Computed values

Crystal & Symmetry & System & Theory & Remark & Result & experiment \\
\hline
Mg2Sc2Ag3 & R-3m & - & OFR2 & - & N(E) within ~0.2 eV of E_F 0.534 states/eV per atom & - \\
tetragonal ScZn2Si & P4/mmm & - & LDA & - & enthalpy of formation -0.5 eV/atom & - \\
β-tungstic oxide & Pbcn & at 9 gigapascals & SevenNet-0 (machine-learned potential) & without LO-TO splitting & highest optical phonon frequency at Γ 1046 cm⁻¹ & - \\
Mn2Ge & P63/mmc & +3% shear strain between [0001] and [11-20] & MACE-MPA-0 (machine-learned potential) & - & lowest optical phonon frequency at Γ (imaginary shown as negative) -52.02 cm⁻¹ & - \\
YAgSn2S4 & P2/m & -2% uniaxial strain along [001] & GGA-PBEsol & - & volume 22 Å³/atom & - \\
rhombohedral TaNS & R-3m & - & revTPSS & doubtful: it includes the strain energy of another functional's geometry & enthalpy of formation -1.0 eV/atom & - \\
monoclinic arsenic(III) selenide & P21/c & +2.25% (010) biaxial strain & rVV10 & without LO-TO splitting & highest optical phonon frequency at Γ 254 cm⁻¹ & - \\
triclinic Zn3CdIn2P2N8 & P1 & - & GGA-PBEsol & - & shear sound speed (polycrystalline) 3.529 km/s; Debye temperature from elastic constants 514.4 K & - \\
tetragonal TaCu2 & I4/mmm & - & GGA-PBEsol & - & Drude plasma frequency for light polarized along c 6.106 eV; ρ_0λ averaged over transport directions 5.653 10⁻¹⁶ Ω m²; ab-plane ρ × λ 4.932 10⁻¹⁶ Ω m²; c-axis resistivity scaling figure of merit (ρ_0λ) 7.989 10⁻¹⁶ Ω m²; VRH Poisson's ratio 0.371; polycrystalline longitudinal elastic wave velocity v_l 4.476 km/s & - \\
tetragonal dicopper oxide & P43212 & - & r²SCAN & doubtful & volume 13 Å³/atom & Cu2O (Pn-3m): volume = 12.97 Å³/atom (diffraction) \\
tetragonal LaRuSi & P4/nmm & - & vdW-DF-cx & - & enthalpy of formation -0.7 eV/atom & - \\
tetragonal PbSiS4 & I-4 & - & PET-OMAD-S (machine-learned potential) & without LO-TO splitting & highest optical phonon frequency at Γ 523 cm⁻¹ & - \\
rock-salt tin monotelluride & Fm-3m & [110] axis strained by +3%, remaining dimensions unchanged & GGA-PBEsol & - & mean NN distance 3.136 angstrom; distance from tin to the closest atom in its first coordination shell 3.136 angstrom; longest Sn–neighbour distance in the first coordination sphere 3.183 angstrom & - \\
monoclinic PbSnSeTe & P21/m & - & LDA & - & enthalpy of formation -0.4 eV/atom & - \\
rhombohedral KBe2BO3F2 & R32 & -2.25% (10-10) biaxial strain & r²SCAN & - & c-axis lattice parameter 18.12 angstrom; crystallographic density D_x 2.531 g/cc; mean NN distance 1.578 angstrom; distance from fluorine to the closest atom in its first coordination shell 1.516 angstrom; longest F–neighbour distance in the first coordination sphere 1.516 angstrom; strain perpendicular to the (10-10) plane 0.889 % & unstrained KBe2BO3F2 (R32): a = 4.427, c = 18.744 Å, density = 2.4 g/cm³ (single crystal) \\
rhombohedral SbN9 & R-3 & at 6 gigapascals & r²SCAN+D3(BJ) & - & volume 12 Å³/atom & - \\